According to r2SCAN, KNdO2 (R-3m) has a mean atomic volume of 17.7 Å³ per atom.
At the Boltzmann equation in PET-MAD, on a structure that the potential relaxed and DFT didn't level, δ-aluminum oxyhydroxide (Pmn2_1, orthorhombic) (temperature: 300, grain: 20) shows an average lattice thermal conductivity at 300 K from the Boltzmann transport equation with a machine-learned potential of 26.06 W/m-K, a lattice contribution to the thermal conductivity at 300 K, maximum over all directions (Boltzmann transport, machine-learnt potential) of 34.19 W/m-K, a smallest principal value of the MLIP-based BTE lattice thermal conductivity tensor at 300 K of 20.80 W/m-K, an anisotropy factor κ_lat(max)/κ_lat(min) at T = 300 K from the BTE with MLIP force constants of 1.64, a direction-averaged LTC in the isotopically pure limit at 300 K (MLP-based phonon BTE) of 26.19 W/m-K and a mode-averaged relative phonon linewidth ⟨Γ/ω⟩ (MLFF + BTE, 300 K) of 0.74 %. In experiments on it, the thermal conductivity is 10.9 W/(m K) (polycrystal, 295 K, time-domain thermoreflectance).